DFT results

Experimentally, BN (hexagonal (layered), P63/mmc) has a smallest direct gap of 6.42 eV (film, 300 K, photocurrent excitation spectroscopy). PW91 gives w-BN in P63mc (+1% biaxial strain in the (11-20) plane) a calculated smallest valence-to-conduction band gap at the same k-point of 8.214 eV.

HSE06@PBE predicts that Zr3HfS8 in P-43m, No. 215 has a calculated smallest valence-to-conduction band gap at the same k-point of 2.104 eV.

HSE06+SOC predicts that 1T-PtS2 in P-3m1, No. 164 (at the lattice parameters of PtSe2) has a calculated smallest valence-to-conduction band gap at the same k-point of 1.155 eV.

As measured, TaBiBa2O6 (R-3) has a band gap of 3.2 eV (film, 40 nm, optical absorption). r2SCAN predicts that TaBiBa2O6 in I4/m, No. 87 has a calculated smallest valence-to-conduction band gap at the same k-point of 2.972 eV.

HSE06@PBE gives Li2K4AsP in Amm2, No. 38 (-3% (001) biaxial strain) a calculated smallest valence-to-conduction band gap at the same k-point of 1.758 eV.

Experimentally, B (amorphous) has a smallest direct gap of 2.08 eV (298 K, onset of direct absorption, tentative assignment, 0.37 um film, optical absorption). HSE06 gives alpha-B in R-3m, No. 166 (-1.6% (10-10) biaxial strain) a calculated smallest valence-to-conduction band gap at the same k-point of 2.358 eV.

PBE0 predicts that ZnMgSe2 in R3m, No. 160 has a calculated smallest valence-to-conduction band gap at the same k-point of 3.427 eV.

mBJ predicts that TiHfZr2O8 in Immm, No. 71 has a calculated smallest valence-to-conduction band gap at the same k-point of 3.662 eV.